Crystal & Symmetry & System & Functional & Remark & Result & observed \\
\hline
Cu2GaBSe4 & I-4 & - & DFT-LDA & without LO-TO splitting & highest phonon wavenumber at q = 0 (without LO–TO splitting) 552 cm-1 & - \\
GaAl2P3 & Imm2 & (0 1 0) surface, slab thickness = 11.6 Å & DFT-LDA & - & electron affinity 4.43 eV & - \\
rock-salt HfN & Fm-3m & neutral C interstitial, 32-atom cell, N-rich & SevenNet-l3i5 (machine-learned potential) & - & energy of formation 3.08 eV & - \\
ordered InSb0.75As0.25 & P-43m & neutral vacancy on the arsenic sublattice (VAs), supercell of 32 atoms & r2SCAN0 & - & total magnetic moment per cell 1 μB; largest local spin magnetic moment μ_spin 0.030 μB & - \\
MgZnSe2 & R-3m & Cu substituting for Zn, 1 in 7 & GGA-PBE & - & total magnetic moment per cell 1 μB; largest local spin magnetic moment μ_spin 0.274 μB & - \\
ordered Bi2S1.5Te1.5 & C2/m & - & PBE+D3(BJ) & - & calculated energy gap 0.18 eV & Bi2S1.5Te1.5 (alloy, R-3m): band gap = 0.2 eV (ARPES at 10-80 K) \\
Na6ZnGe2 & C2/m & (0 1 0) surface, slab thickness = 5.2 Å & vdW-DF & doubtful & E_vac − E_F 1.69 eV & - \\
RbF & Fm-3m & (001) surface, 10.9 Å film & LAK & - & electron affinity 0.37 eV & - \\
PZT 50/50 (Pb2ZrTiO6) & P4mm & - & r²SCAN & - & ΔH_f -2.67 eV per atom & - \\
wurtzite AlN & P63mc & (10-10) surface, 8.1 Å film & GGA-PBEsol & - & electron affinity 3.13 eV & AlN (P63mc): electron affinity = 1.9 eV \\
WMoGe2Si2 & Amm2 & (0 1 0) surface, slab thickness = 9.3 Å & GGA-PBE & - & D(E) averaged from about 0.2 eV below to about 0.2 eV above E_F 0.509 states/eV per atom & - \\
TiTa & Cmmm & (0 1 0) surface, slab thickness = 13.9 Å & vdW-DF-cx & - & E_vac − E_F 4.68 eV & - \\